Calculated properties

Na<sub>4</sub>Y<sub>3</sub>NpSe<sub>8</sub> (space group R-3m) by r2SCAN+rVV10 => volume per atom 25.5 A^3/atom
Ta<sub>2</sub>RhSe<sub>6</sub> (space group C2/m) by r2SCAN+rVV10 => volume per atom 22.3 A^3/atom
BeHI (space group Cmc2<sub>1</sub>) by r2SCAN+rVV10 => volume per atom 19.9 A^3/atom
Mg<sub>3</sub>Au<sub>4</sub>Ga<sub>2</sub> (space group C2/m) by DFT (r2SCAN) => volume per atom 17.9 A^3/atom
Pd2Au3Sn2 (space group C2/m) by DFT (r2SCAN) => volume per atom 18.2 A^3/atom
C<sub>6</sub>H<sub>8</sub>I<sub>4</sub>N<sub>4</sub>Pb (space group C2/c) by r2SCAN+rVV10 => volume per atom 17.0 A^3/atom; vs experiment: volume 17.26 Å³/atom (223 K, diffraction)
YZrSn (space group P4/nmm) by DFT (r2SCAN) => volume per atom 26.3 A^3/atom
Y<sub>3</sub>InAl (space group Cmcm) by DFT (r2SCAN) => volume per atom 26.8 A^3/atom